[DFT-LDA] TaRuCoGa [F-43m], -2% biaxial strain in the (111) plane: magnetic moment = 0.15 μB/atom
[DFT (PBEsol)] thortveitite-type Mg2As2O7 [C2/m], -1% uniaxial strain along [010]: mh* (harmonic average over directions) = 1.298 m0, median ħω of optical transitions = 9.787 eV, strain energy per atom = 0.420 meV atom⁻¹, tension-positive uniaxial stress = -0.981 GPa
[SevenNet-l3i5 (machine-learned potential)] MoNi2Si2 [I4/mmm]: volume = 12.8 Å^3/atom
[r²SCAN+SOC] CeReIn₅ [#123]: average DOS within approximately ±0.2 eV of the Fermi level = 0.575 states/eV per atom, largest local magnetic moment (spin contribution) = 0.890 μ_B, max. abs. orbital moment on a single atom = 0.190 μ_B
[WC] Cd₇Se₅Te₂ [#160] (remark: doubtful: it includes the strain energy of another functional's geometry): E_f = -0.41 eV per atom
[r²SCAN-L] Hf₃Ni₂Si₃Ge [#8]: average DOS within approximately ±0.2 eV of the Fermi level = 0.340 states/eV per atom
[PBEsol+D3(BJ)] Sn3SSe3Te2 [P3m1], P3m1 order with 0% unlike pairs (remark: doubtful: it includes the strain energy of another functional's geometry): total energy minus that of the P3m1 configuration in which 25% of pairs are unlike = -1.183 meV atom⁻¹
[SG4] Nb₅Ga₂C₃ [#166], in the V₅Ga₂C₃ lattice: average DOS within approximately ±0.2 eV of the Fermi level = 0.210 states/eV per atom
[r²SCAN+rVV10] RhCo₆Pt [#187]: volume = 11.7 Å^3/atom
[DFT (PBEsol)] IrRu₇ [#225]: volume = 13.4 Å^3/atom
[PET-MAD-S 1.6 (machine-learned potential)] HgScAlSe2Te2 [C2]: volume = 31.4 Å^3/atom
[DFT (PBEsol)] Mg₂HgCdTe₄ [#156], in the Mg₂HgZnTe₄ lattice: median ħω of optical transitions = 4.216 eV
[SevenNet-0 (machine-learned potential)] CSe2 [P42/mnm], started as P41212 (remark: doubtful: it includes the strain energy of another functional's geometry): energy per atom referenced to the P42/mnm structure = 2.16 meV atom⁻¹
[PBEsol+DMFT] WCoPt₆ [#69], in the WCoNi₆ lattice: largest long-lived d-shell local moment in the paramagnetic state = 0.332 μ_B, maximum instantaneous local moment of a d shell = 1.408 μ_B, effective mass enhancement = 1.193
[DFT (PBEsol)] MgAsP [#33]: calculated E_gap = 1.16 eV
[PET-OMat-S (machine-learned potential)] B-type scandium oxide, under 1.5 GPa pressure: volume = 11.3 Å^3/atom; vs measured: Sc2O3 (Ia-3) at ambient pressure: volume = 11.96 Å³/atom (diffraction)
[HSE06 hybrid DFT] Sc3Pd2Zn3Ga [P-6]: calculated E_gap = 0.00 eV
[AM05] CdMgSTe [#119]: average DOS within approximately ±0.2 eV of the Fermi level = 0.111 states/eV per atom
[DFT-LDA] scandium pyrogermanate (Sc₂Ge₂O₇) [#15]: volume = 11.9 Å^3/atom
[BEEF-vdW] Sc3Ag2In [P4/mmm]: average DOS within approximately ±0.2 eV of the Fermi level = 0.976 states/eV per atom, G_VRH = 30.36 GPa, isotropic Young's modulus in the Voigt–Reuss–Hill (VRH) scheme = 79.65 GPa, elastic stiffness coefficient c11 = 93.76 GPa, elastic stiffness coefficient c12 = 54.86 GPa, elastic stiffness coefficient c13 = 62.74 GPa
[DFT (PBEsol)] Cu₂TiN₂ [#164]: elastic stiffness coefficient c33 = 236.4 GPa, elastic stiffness coefficient c44 = 89.67 GPa, Poisson's ratio (Voigt–Reuss–Hill average) = 0.291, aggregate compressional wave velocity VP = 6.939 km s⁻¹, transverse sound velocity vt of the polycrystalline aggregate = 3.769 km s⁻¹, θD from the mean sound velocity = 583.1 K
[HSE03] MgLi₂SiS₄ [#40] (remark: doubtful: it includes the strain energy of another functional's geometry): ΔE vs. I4̄2m order = 201.5 meV atom⁻¹
[HSEsol] IrSn₂ [#225]: average DOS within approximately ±0.2 eV of the Fermi level = 0.356 states/eV per atom, mean Fermi velocity ⟨vF⟩ = 8.863 10⁵ m/s
[DFT (PBEsol)] MnFeCo3Ni3 [C2/m]: K0 = 200 GPa